DFT results

When K2TeBr6 (I4/m) (on the lattice of Rb2TeBr6) is calculated with HSE06 hybrid DFT, the average nearest-neighbor distance is 2.881 Å and the mean K-site bond distance (CN = 12) is 3.919 Å. We ran HSE06 hybrid DFT on Rb$_2$TeBrCl$_5$ (Cm) and found that its theoretical electronic band gap is 3.1 eV. We ran r2SCAN meta-GGA on YVOSe$_2$ (C2/m) and found that its minimum first-shell distance around V is 2.003 Å and its d$_{max}$ from V to its first coordination shell is 2.620 Å. We ran DFT (PBEsol) on Al5N3PAs (Imm2) and found that its lowest optical phonon frequency at Γ (imaginary shown as negative) is 71.88 cm^-1. When CoWN$_2$ (P6$_3$mc) is calculated with HSE06 hybrid DFT (remark: not the ground state), the atomic volume is 10 Å³/atom. We ran WC on WPtCd (P4/nmm) (+3% biaxial strain in the (001) plane) and found that its theoretical electronic band gap is 0.0 eV. When NaLiO (F$\bar{4}$3m) is calculated with RPA@r²SCAN, the formation energy per atom is -1.6 eV atom⁻¹. In the lab, HfPtSi (Pnma) shows a volume of 15.91 Å³/atom (diffraction). We ran DFT-LDA on HfPtSi (P6$_3$mc) and found that its atomic volume is 16 Å³/atom. When Ga$_2$PAs (P3m1) (sheared by +2.25% between the [11$\bar{2}$0] and [1$\bar{1}$00] axes) is calculated with r2SCAN meta-GGA, the lowest optical phonon frequency at Γ (imaginary shown as negative) is 42.80 cm^-1. We ran HISS on zinc metaborate (C2/c) and found that its lowest optical phonon frequency at Γ (imaginary shown as negative) is 132.6 cm^-1. When TaNbWMo$_3$ (Pm) (using the TaNbWRu$_3$ cell parameters) is calculated with BLYP, the N(E) within ~0.2 eV of E$_F$ is 0.542 states/eV per atom. We ran MACE-MPA-0 (machine-learned potential) on BaY2O4 (Cmcm) (on the lattice of BaLa2O4) (remark: without LO-TO splitting) and found that its top zone-centre optical mode is 488 cm^-1. When RbInO2 (R-3m) is calculated with r2SCAN meta-GGA, the a-axis lattice constant is 3.353 Å, the unit cell dimension c is 19.22 Å, the mass per unit volume is 6.184 g/cm^3 and the average nearest-neighbor distance is 2.389 Å. We ran DFT (PBEsol) on CaMgAg4Se8 (I-4) (remark: doubtful: the average over energy may be far from the value at the Fermi level itself, and can even change the other way) and found that its N(E) within ~0.4 eV of E$_F$ is 0.303 states/eV per atom. When TaRu7 (P-6m2) is calculated with BEEF-vdW, the N(E) within ~0.2 eV of E$_F$ is 0.939 states/eV per atom. When Mg$_3$BeSTe$_3$ (R3m) is calculated with HSE06 hybrid DFT, the elastic stiffness constant C$_{13}$ is 27.62 GPa, the elastic stiffness constant C$_{33}$ is 80.33 GPa, the elastic stiffness constant C$_{44}$ is 17.52 GPa, the Poisson's ratio ν$_H$ in the Hill approximation is 0.317, the speed of sound (longitudinal, polycrystalline) is 4.415 km/s and the polycrystalline transverse sound velocity is 2.287 km/s. We ran vdW-DF-cx on AlIr$_2$Sn$_2$ (P$\bar{3}$m1) and found that its formation energy per atom is -0.4 eV atom⁻¹. We ran r²SCAN+D3(BJ) on K2ThI2Br4 (C2/m, no. 12) and found that its largest normal-mode wavenumber at the simulation cell's Brillouin-zone center is 177.2 cm^-1. We ran PET-OMAD-S (machine-learned potential) on Sc$_2$ZrIn (P4/mmm) ((001) in-plane biaxial strain of -2%) (remark: doubtful: it relaxed to a cell whose proportions differ from the given one's by over 8%; without LO-TO splitting) and found that its top zone-centre optical mode is 176 cm^-1. When Ba$_2$HfPtO$_6$ (Fm$\bar{3}$m) is calculated with rSCAN, the theoretical E$_g$ (direct) is 2.022 eV. When CaPdRhP$_2$ (I$\bar{4}$m2) is calculated with SG4, the atomic volume is 16 Å³/atom. When Cd$_2$SnSiBi$_4$ (I$\bar{4}$2m) is calculated with r²SCAN+SOC, the theoretical electronic band gap is 0.0 eV. We ran PET-OMAD-S+D3(BJ) (machine-learned potential) on Ga$_2$TeSe (P$\bar{6}$m2) (uniaxial strain ε = -1.2% along [11$\bar{2}$0]) and found that its atomic volume is 25 Å³/atom. We ran SG4 on CaPdAuP2 (I-4m2) and found that its N(E) within ~0.2 eV of E$_F$ is 0.243 states/eV per atom. We ran DFT (PBEsol) on Ba$_2$Ca$_2$Au$_4$As$_3$P (Cm) (under an applied pressure of 2 GPa) (remark: without LO-TO splitting) and found that its top zone-centre optical mode is 282 cm^-1. We ran RPA@r²SCAN on CdAlF6 (R-3) and found that its formation energy per atom is -2.6 eV atom⁻¹. When Pb$_5$CdS$_5$Se (P3m1) (uniaxial strain ε = -1% along [0001]) is calculated with HSE06 hybrid DFT, the atomic volume is 26 Å³/atom. When NiCo$_2$Pt (P4/mmm) is calculated with DFT (PBEsol), the formation energy per atom is -0.1 eV atom⁻¹. When Co$_2$ZnSn (I4/mmm) is calculated with vdW-DF, the N(E) within ~0.4 eV of E$_F$ is 0.682 states/eV per atom, the spin polarisation near the Fermi level is 7.74 % and the largest on-site spin moment is 0.249 μ_B. When LuMoO$_4$Cl (P$\bar{1}$) ((001) in-plane biaxial strain of -1%) is calculated with HSE06 hybrid DFT, the theoretical electronic band gap is 4.2 eV. When MgSbTe$_2$Br (C2/m) is calculated with DFT (PBEsol), the formation energy per atom is -0.6 eV atom⁻¹. We ran DFT (PBEsol) on K$_2$SnTeO$_6$ (R3) and found that its incompressibility is 68 GPa.